Ti12GeW2O32 (C2) was studied in r2SCAN+rVV10, where its volume per atom equals 11.4 A^3/atom.
Within r²SCAN, kesterite-type CuLi₂PS₄ is found to have a volume per atom of 18.6 A^3/atom.
Sn₂Mg₂AsP₃ (C2, no. 5) was studied in r2SCAN+rVV10, where its volume per atom equals 25.4 A^3/atom.
Na2Ba2(O2)3 (C2/m) was studied in r²SCAN, where its volume per atom equals 15.3 A^3/atom.
Within r²SCAN, TcAgO₃ (R-3c, no. 167) is found to have a volume per atom of 11.3 A^3/atom.
ZnMgO₂ (Pmmn, no. 59) was studied in r2SCAN+rVV10, where its volume per atom equals 9.4 A^3/atom.
Within r²SCAN, PbPt₂₄Ni₆Ho (Pm, no. 6) is found to have a volume per atom of 15.1 A^3/atom.
Within r²SCAN, GaPd₄Ni₂Si₅ (Pmc2₁, no. 26) is found to have a volume per atom of 14.0 A^3/atom.
Within r²SCAN, BeB₁₂H₁₂ (R-3, no. 148) is found to have a volume per atom of 8.9 A^3/atom.
CuBa₂O₃ (Immm, no. 71) was studied in r2SCAN+U, where its volume per atom equals 17.1 A^3/atom.
Within r²SCAN, SiO₂ (Ia-3d, no. 230) is found to have a volume per atom of 14.4 A^3/atom. Experimentally, SiO2 (P3221) has a volume of 12.56 Å³/atom (298 K, diffraction).
LiThSnP3 (P-3m1) was studied in r2SCAN+rVV10, where its volume per atom equals 24.5 A^3/atom.